{"compound": "SrMg6Zn4", "space_group": "P-6m2, No. 187", "method": "r2SCAN", "cell volume per atom [Å³/atom]": 21.1}
{"compound": "Pt3O8", "space_group": "R-3", "system": "+1% biaxial strain in the (0001) plane", "method": "PET-OMAD-S (machine-learned potential)", "cell volume per atom [Å³/atom]": 10.6}
{"compound": "Si2CGe", "space_group": "Cmm2, No. 35", "system": "ε_[001] = +1%, uniaxial", "method": "r2SCAN", "cell volume per atom [Å³/atom]": 15.1}
{"compound": "MnFe2Si3", "space_group": "Cmmm, No. 65", "method": "MS-B86bl", "cell volume per atom [Å³/atom]": 13.2}
{"compound": "Pd5PbSb", "space_group": "P4/mmm", "method": "PBEsol", "cell volume per atom [Å³/atom]": 17.4}
{"compound": "Mg3Cd2ZnTe6", "space_group": "P-4m2, No. 115", "system": "ε_[001] = +1%, uniaxial", "method": "PET-OMAD-S (machine-learned potential)", "cell volume per atom [Å³/atom]": 32.8}
{"compound": "Au2CuIn2", "space_group": "C2/m", "method": "PBEsol", "cell volume per atom [Å³/atom]": 18.1}
{"compound": "Cu3AsS4", "space_group": "Pc", "measured": "Cu3AsS4 (Pmn21): volume = 18.27 Å³/atom (diffraction)", "method": "r2SCAN", "cell volume per atom [Å³/atom]": 18.1}
{"compound": "RuIr", "space_group": "P-3m1, No. 164", "method": "SCAN", "cell volume per atom [Å³/atom]": 13.5}
{"compound": "C5H10N2O7P2", "space_group": "P-1, No. 2", "system": "4 GPa", "measured": "C5H10N2O7P2 (P-1) at ambient pressure: volume = 9.14 Å³/atom (298 K, diffraction)", "method": "PET-MAD-S 1.6+D3(BJ) (machine-learned potential)", "cell volume per atom [Å³/atom]": 7.9}
{"compound": "MnFe2Si", "space_group": "Fm-3m", "system": "+3% biaxial strain in the (001) plane", "measured": "unstrained MnFe2Si (Fm-3m): volume = 10.92 Å³/atom (diffraction)", "method": "MS-B86bl", "cell volume per atom [Å³/atom]": 10.9}
{"compound": "RhGa2Al6", "space_group": "P-62m, No. 189", "method": "HSE12s", "cell volume per atom [Å³/atom]": 16.3}
{"compound": "Cd3ZnSSe3", "space_group": "P3m1, No. 156", "system": "ε_[1-100] = +1.5%, uniaxial", "method": "Stillinger-Weber (force field)", "cell volume per atom [Å³/atom]": 25.7}
{"compound": "RuB", "space_group": "P-6m2", "system": "+1.6% uniaxial strain along [11-20]", "method": "PBEsol", "cell volume per atom [Å³/atom]": 10.0}
{"compound": "Cd7S2Se2Te3", "space_group": "R3m, No. 160", "method": "Stillinger-Weber (force field)", "cell volume per atom [Å³/atom]": 29.4}
{"compound": "AuCl3", "space_group": "P2_1/c, No. 14", "system": "4 GPa", "measured": "AuCl3 (P21/c) at ambient pressure: volume = 26.81 Å³/atom (diffraction)", "method": "r²SCAN+D3(BJ)", "cell volume per atom [Å³/atom]": 21.9}